[PBEsol] hafnium(IV) oxide in Pca2_1: a = 5.228 angstrom, b = 5.017 angstrom, unit cell dimension c = 5.042 angstrom, mass per unit volume = 10.57 g/cm3, mean nearest-neighbour (NN) spacing = 2.059 angstrom; vs observed: HfO2 (phase not stated): density 10.108 g/cm³ (X-ray diffraction)
[PBEsol] cubic lanthanum aluminium oxide in Pm-3m: a = 3.767 angstrom, mass per unit volume = 6.643 g/cm3, mean nearest-neighbour (NN) spacing = 2.040 angstrom, shortest La–neighbor distance in the first coordination shell = 2.664 angstrom, maximum first-shell La–neighbour separation r_max = 2.664 angstrom; vs observed: a = 3.78 Å (perovskite); LaAlO3 (pseudocubic perovskite, R-3c): density 6.51 g/cm³ (single crystal, 298 K)
[PBE+D3(BJ)] In2SbBi in P4mm, external pressure of 6 GPa: a = 4.797 angstrom, unit cell dimension c = 4.431 angstrom, mass per unit volume = 9.127 g/cm3, mean nearest-neighbour (NN) spacing = 3.026 angstrom
[r2SCAN] AgK2SbBr6 in Fm-3m, external pressure of 2 GPa: a = 10.89 angstrom, mass per unit volume = 4.049 g/cm3, mean nearest-neighbour (NN) spacing = 2.937 angstrom, shortest Ag–neighbor distance in the first coordination shell = 2.704 angstrom, maximum first-shell Ag–neighbour separation r_max = 2.704 angstrom, relative volume variation = -6.284 %
[PBEsol] Al2InScO6 in R3, (0001) in-plane biaxial strain of -2%: a = 5.008 angstrom, unit cell dimension c = 13.46 angstrom, mass per unit volume = 5.276 g/cm3, mean nearest-neighbour (NN) spacing = 1.904 angstrom, shortest O–neighbor distance in the first coordination shell = 1.864 angstrom, maximum first-shell O–neighbour separation r_max = 2.265 angstrom
[PBE] WMo in Cmmm: a = 3.167 angstrom, b = 4.487 angstrom, unit cell dimension c = 4.488 angstrom, mass per unit volume = 14.57 g/cm3, mean nearest-neighbour (NN) spacing = 2.746 angstrom
[PBE] ordered PbZr0.5Ti0.5O3 in P4mm, uniaxially strained by -3% along [001]: a = 5.714 angstrom, unit cell dimension c = 4.300 angstrom, mass per unit volume = 7.681 g/cm3, mean nearest-neighbour (NN) spacing = 2.055 angstrom, shortest Pb–neighbor distance in the first coordination shell = 2.548 angstrom, maximum first-shell Pb–neighbour separation r_max = 2.548 angstrom
[PBE] ordered Hf0.25Zr0.75O2 in Amm2: a = 3.615 angstrom, b = 7.226 angstrom, unit cell dimension c = 10.54 angstrom, mass per unit volume = 7.001 g/cm3, mean nearest-neighbour (NN) spacing = 2.074 angstrom
[PBE+U] Cr3NiCdO8 in R-3m: a = 5.895 angstrom, unit cell dimension c = 16.58 angstrom
[PBE+U] BaMn2Ge2O7 in Cmcm: a = 13.77 angstrom, b = 8.368 angstrom, unit cell dimension c = 6.908 angstrom
[PBE] Sr2PbMoO6 in Fm-3m, at 4.5 GPa: a = 8.528 angstrom, mass per unit volume = 6.151 g/cm3, mean nearest-neighbour (NN) spacing = 2.176 angstrom, mean distance d_avg of the 6 nearest atoms from the Pb site = 2.355 angstrom
[PBE+U] LuGdO3 in Pnma: a = 5.916 angstrom, b = 8.313 angstrom, unit cell dimension c = 5.653 angstrom
[r2SCAN] TaKS3 in R3m, external pressure of 8 GPa: a = 6.675 angstrom, unit cell dimension c = 8.233 angstrom, mass per unit volume = 4.959 g/cm3, mean nearest-neighbour (NN) spacing = 2.470 angstrom, shortest S–neighbor distance in the first coordination shell = 2.264 angstrom, maximum first-shell S–neighbour separation r_max = 2.502 angstrom
[PBE] TiLaSi2 in Pmn2_1, (001) in-plane biaxial strain of +0.5%: a = 3.790 angstrom, b = 7.799 angstrom, unit cell dimension c = 5.406 angstrom, mass per unit volume = 5.049 g/cm3, mean nearest-neighbour (NN) spacing = 2.642 angstrom, shortest La–neighbor distance in the first coordination shell = 2.982 angstrom
[r2SCAN] Ni3Pb2S2 in R-3m, -1% biaxial strain in the (0001) plane: a = 5.575 angstrom, unit cell dimension c = 13.73 angstrom, mass per unit volume = 8.823 g/cm3, mean nearest-neighbour (NN) spacing = 2.347 angstrom, shortest S–neighbor distance in the first coordination shell = 2.168 angstrom, maximum first-shell S–neighbour separation r_max = 2.168 angstrom; vs observed: unstrained Ni3Pb2S2 (β, shandite, R-3m): a = 5.576, c = 13.658 Å (298 K, natural specimen, X-ray diffraction); unstrained Ni3Pb2S2 (shandite, R-3m): density 8.87 g/cm³ (calculated from X-ray cell)
[r2SCAN] silver(I) orthoborate in R32, uniaxially strained by +1.2% along [0001]: a = 10.05 angstrom, unit cell dimension c = 3.222 angstrom, mass per unit volume = 6.758 g/cm3, mean nearest-neighbour (NN) spacing = 1.717 angstrom, shortest B–neighbor distance in the first coordination shell = 1.375 angstrom, maximum first-shell B–neighbour separation r_max = 1.375 angstrom; vs observed: unstrained Ag3BO3 (R32): a = 9.873, c = 3.381 Å (diffraction)
[r2SCAN] Al5Ta3 in Pmmm, (010) in-plane biaxial strain of +1.2%: a = 3.897 angstrom, b = 4.008 angstrom, unit cell dimension c = 8.341 angstrom, mass per unit volume = 8.638 g/cm3, mean nearest-neighbour (NN) spacing = 2.779 angstrom, shortest Al–neighbor distance in the first coordination shell = 2.749 angstrom
[r2SCAN+rVV10] Ge2SiC in P-6m2: a = 3.654 angstrom, unit cell dimension c = 7.106 angstrom, mass per unit volume = 3.746 g/cm3, mean nearest-neighbour (NN) spacing = 2.110 angstrom
[PBE] VTiHfN3 in C2: a = 5.320 angstrom, b = 9.177 angstrom, unit cell dimension c = 3.061 angstrom, mass per unit volume = 8.674 g/cm3, mean nearest-neighbour (NN) spacing = 2.126 angstrom
[PBEsol] B2 RuGa in Pm-3m: a = 2.991 angstrom, mass per unit volume = 10.60 g/cm3, mean nearest-neighbour (NN) spacing = 2.590 angstrom; vs observed: a = 3.01 Å (diffraction)
[PBE] Na2FBr in Pmmn, -0.8% biaxial strain in the (100) plane: a = 3.695 angstrom, b = 5.638 angstrom, unit cell dimension c = 7.687 angstrom, mass per unit volume = 3.005 g/cm3, mean nearest-neighbour (NN) spacing = 2.501 angstrom, shortest Na–neighbor distance in the first coordination shell = 2.340 angstrom
[PBE+D3(BJ)] BiSbSeTe2 in R3m, uniaxially strained by +1.2% along [0001]: a = 4.230 angstrom, unit cell dimension c = 29.74 angstrom, mass per unit volume = 7.187 g/cm3, mean nearest-neighbour (NN) spacing = 3.017 angstrom, shortest Bi–neighbor distance in the first coordination shell = 3.043 angstrom, maximum first-shell Bi–neighbour separation r_max = 3.070 angstrom
[PBEsol] L10 FeNi in P4/mmm, (001) in-plane biaxial strain of -1.2%: a = 2.446 angstrom, unit cell dimension c = 3.584 angstrom, mass per unit volume = 8.869 g/cm3, mean nearest-neighbour (NN) spacing = 2.446 angstrom, shortest Ni–neighbor distance in the first coordination shell = 2.446 angstrom, maximum first-shell Ni–neighbour separation r_max = 2.491 angstrom; vs observed: unstrained FeNi (tetrataenite, P4/mmm): density 8.275 g/cm³ (calculated from cell); unstrained FeNi (tetrataenite, tetraauricupride type, P4/mmm): a = 2.533, c = 3.582 Å (primitive tetragonal cell, Z=1)
[r2SCAN] ordered SnSe1.5S0.5 in R-3m: a = 7.591 angstrom, unit cell dimension c = 19.00 angstrom, mass per unit volume = 5.321 g/cm3, mean nearest-neighbour (NN) spacing = 2.667 angstrom
[PBEsol] VTi3C2N2 in Cm, (001) in-plane biaxial strain of -3.6%: a = 9.545 angstrom, b = 2.865 angstrom, unit cell dimension c = 5.259 angstrom, mass per unit volume = 5.781 g/cm3, mean nearest-neighbour (NN) spacing = 2.034 angstrom, shortest V–neighbor distance in the first coordination shell = 2.009 angstrom
[LDA] CoNi3Si8 in C2/m: a = 12.50 angstrom, b = 3.773 angstrom, unit cell dimension c = 6.511 angstrom, mass per unit volume = 5.052 g/cm3, mean nearest-neighbour (NN) spacing = 2.289 angstrom, interaxial angle β in the conventional cell = 100.2 degrees
[PBE] Co7W2Nb4 in R-3m: a = 4.829 angstrom, unit cell dimension c = 25.95 angstrom
[r2SCAN] stannite-type HgCu2GeS4, (001) in-plane biaxial strain of +0.75%: a = 5.548 angstrom, unit cell dimension c = 10.39 angstrom, mass per unit volume = 5.489 g/cm3, mean nearest-neighbour (NN) spacing = 2.308 angstrom, shortest Hg–neighbor distance in the first coordination shell = 2.576 angstrom, maximum first-shell Hg–neighbour separation r_max = 2.576 angstrom; vs observed: unstrained HgCu2GeS4 (low-temperature tetragonal, I-42m): density 5.5339 g/cm³ (calculated from X-ray cell); unstrained HgCu2GeS4 (stannite, I-42m): a = 5.49, c = 10.55 Å (300 K)
[LDA] Cd3S2Se in P3m1: a = 4.121 angstrom, unit cell dimension c = 10.11 angstrom, mass per unit volume = 5.364 g/cm3, mean nearest-neighbour (NN) spacing = 2.505 angstrom
[PBE] 21R-carborundum in R3m, (0001) in-plane biaxial strain of +1.6%: a = 3.145 angstrom, unit cell dimension c = 52.98 angstrom, mass per unit volume = 3.082 g/cm3, mean nearest-neighbour (NN) spacing = 1.902 angstrom, shortest Si–neighbor distance in the first coordination shell = 1.900 angstrom, maximum first-shell Si–neighbour separation r_max = 1.920 angstrom; vs observed: unstrained SiC (21R, R3m): a = 3.079, c = 52.88 Å; unstrained SiC (phase not stated): density 3.21 g/cm³ (300 K)
[PBEsol] ordered Sc0.25Ga0.25Al0.5N in P3m1: a = 3.214 angstrom, unit cell dimension c = 10.37 angstrom, mass per unit volume = 4.020 g/cm3, mean nearest-neighbour (NN) spacing = 1.926 angstrom, shortest Ga–neighbor distance in the first coordination shell = 1.955 angstrom, maximum first-shell Ga–neighbour separation r_max = 1.969 angstrom
[PBEsol] CoFeSi4 in R-3m, uniaxially strained by -1.2% along [1-100]: a = 3.750 angstrom, unit cell dimension c = 18.58 angstrom, mass per unit volume = 4.958 g/cm3, mean nearest-neighbour (NN) spacing = 2.307 angstrom, shortest Fe–neighbor distance in the first coordination shell = 2.310 angstrom, maximum first-shell Fe–neighbour separation r_max = 2.320 angstrom